hexagonal CuPt (space group P$\bar{6}$m2); GGA-PBEsol; ρ × λ parallel to the c axis: 12.32 10⁻¹⁶ Ω m²
In5Sn (space group R32); GGA-PBEsol; direction-averaged ω$_{p}$: 9.006 eV; intraband plasma frequency ω$_{p}$ (E ∥ ab): 9.266 eV; Drude plasma frequency for light polarized along c: 8.463 eV; directionally averaged resistivity–mean free path product: 8.083 10⁻¹⁶ Ω m²; basal-plane ρλ: 7.823 10⁻¹⁶ Ω m²; ρ × λ parallel to the c axis: 8.658 10⁻¹⁶ Ω m²
rock-salt ZnS (space group Fm-3m); GGA-PBEsol; formation enthalpy: -0.56 eV per atom; vs expt.: ZnS (phase not stated): formation enthalpy -1.07 eV/atom (298 K)
hexagonal quicksilver (Hg) (space group P6/mmm); GGA-PBEsol (remark: without LO-TO splitting); highest phonon wavenumber at q = 0 (without LO–TO splitting): 75 cm⁻¹
antifluorite dipotassium monosulfide, external pressure of 4 GPa; HSE06@PBE; calculated bandgap: 3.79 eV
sphalerite zinc monoselenide, +2.4% (001) biaxial strain; GGA-PBEsol; atomic volume: 22.8 Å3/atom; vs expt.: unstrained ZnSe (F-43m): volume 22.76 Å³/atom (diffraction)
Ti2ScN (space group P63/mmc); PET-OMat-S (machine-learned potential); atomic volume: 15.3 Å3/atom
orthorhombic ordered Hf$_{0.5}$Ti$_{0.5}$Si$_{2}$ (space group F222); optB88-vdW; atomic volume: 15.5 Å3/atom